Computed values

rhombohedral O16 Rb4 Si4 Ti3 [R3m]; DFT-r2SCAN; V/N: 16.4 Å3/atom
Li2In [Cmcm]; DFT-PBE; crystallographic density Dx: 3.79 g/cm^3; E_compound − E_competing phases: -11 meV/atom; cohesive energy Ec: 2.14 eV/atom; DOS at EF: 0.28 per eV per atom
VCuZn2Ga2 [P4/nmm]; DFT-r2SCAN; highest magnetic moment on any atom: 0.67 μ_B; magnetization: 0.00 T; magnitude of the spin polarization at the Fermi level: 0.0 %; E(lowest non-FM order) − E(FM): -4 meV per magnetic atom
monoclinic CoF₃·2H₂O [C2/m]; r²SCAN+rVV10; V/N: 9.0 Å3/atom
cubic B2 Nd1 Rh6 Tl1 [Fm-3m]; DFT-PBEsol; E_f: -0.40 eV/atom
rhombohedral Cd1 Cl8 Sr3 [R-3m]; vdW-DF3-opt2; V/N: 29.3 Å3/atom
monoclinic Bi1 Cu1 Fe2 Pb1 S6 [Cm]; DFT-r2SCAN; E_f: -0.50 eV/atom
monoclinic F4 Ho1 Li1 [P2/m]; r²SCAN+rVV10 (remark: 4f moments left out); net magnetic moment μ: 0.00 μ_B/atom [lab value: F4 Ho1 Li1 (scheelite, I41/a): saturation moment per atom = 1.16 μB (4.2 K)]
rhombohedral N2 Si1 V1 [R-3m], spin-restricted; DFT-r2SCAN; shear modulus G: 231 GPa; Young's modulus: 556 GPa
NaCoMnO4 [Imma]; DFT-PBE; net magnetic moment μ: 0.00 μ_B/atom
AgSbTe2 [R-3m]; r²SCAN+rVV10; crystallographic density Dx: 7.22 g/cm^3; E_compound − E_competing phases: 9 meV/atom; cohesive energy Ec: 2.82 eV/atom; DOS at EF: 0.25 per eV per atom [lab value: AgSbTe2 (Fm-3m): density = 7.12 g/cm³ (composition possibly Ag19Sb29Te52)]
tetragonal Eu1 Li2 S4 Si1 [I-42m]; DFT-PBE; V/N: 20.2 Å3/atom
cubic Co1 Fe2 Os1 [Fm-3m]; r²SCAN+rVV10; net magnetic moment μ: 2.22 μ_B/atom
K3BP2 [C2/c]; DFT-HSE06; net magnetic moment μ: 0.00 μ_B/atom
VIrB [P-62m], no spin; DFT-r2SCAN; V/N: 11.0 Å3/atom
tetragonal Lu2 O8 Se1 Zr1 [I-4]; DFT-HSE06; theoretical direct band gap: 4.74 eV
tetragonal Cu1 Fe1 O2 [I-42d]; DFT-r2SCAN; E_f: -1.15 eV/atom [lab value: Cu1 Fe1 O2 (R-3m): formation enthalpy = -127.3 kcal/mol (single crystal, 298 K)]
tetragonal Ba1 Mn2 P2 [I4/mmm]; DFT-r2SCAN; V/N: 21.3 Å3/atom [lab value: volume = 21.29 Å³/atom (diffraction)]
Li3UN3 [Pm-3m]; DFT-PBE; net magnetic moment μ: 0.00 μ_B/atom
orthorhombic Nb1 Sn12 [Cmmm]; DFT-r2SCAN; E_f: 0.10 eV/atom
La2IrSi3 [P6/mmm]; DFT-PBE; V/N: 21.7 Å3/atom
orthorhombic Be1 Ca1 H4 [Cmcm]; DFT-r2SCAN; crystallographic density Dx: 1.39 g/cm^3; E_compound − E_competing phases: 11 meV/atom; cohesive energy Ec: 2.99 eV/atom
half-Heusler HfRhSb [F-43m]; DFT-HSE06; theoretical bandgap energy: 1.47 eV
rhombohedral B1 Cl2 K1 O3 Zn2 [R32]; r²SCAN+rVV10; V/N: 20.3 Å3/atom
Si4H [Cmce]; DFT-PBE; E_f: 0.02 eV/atom
triclinic F6 Os1 Pb1 [P-1]; DFT-r2SCAN; V/N: 15.8 Å3/atom
tetragonal As7 Co4 Cs3 Mn4 [P4/mmm]; DFT-r2SCAN; E_f: -0.43 eV/atom
monoclinic F12 Lu1 Sb3 [Cm]; r²SCAN+D3; E_f: -2.92 eV/atom
triclinic Li6 O8 Zn5 [P1]; DFT-r2SCAN; theoretical direct band gap: 2.48 eV
tetragonal Be2 Os1 [I4/mmm]; DFT-PBE; theoretical bandgap energy: 0.00 eV [lab value: Be2 Os1 (P63/mmc): band gap = 0 eV (a metal, no gap)]
tetragonal Ag1 B1 P4 Si2 [I-4]; HSEsol; theoretical direct band gap: 1.08 eV; crystallographic density Dx: 3.70 g/cm^3
rhombohedral C2 Ca1 N2 Ni1 [R-3m]; DFT-r2SCAN; E_f: -0.27 eV/atom